How well do first-principles methods describe C4H6K2MoO11 (P21)?

Volume: calculated: r2SCAN+U+rVV10 11.54 Å³/atom | expt.: 12.15 Å³/atom (296 K, diffraction)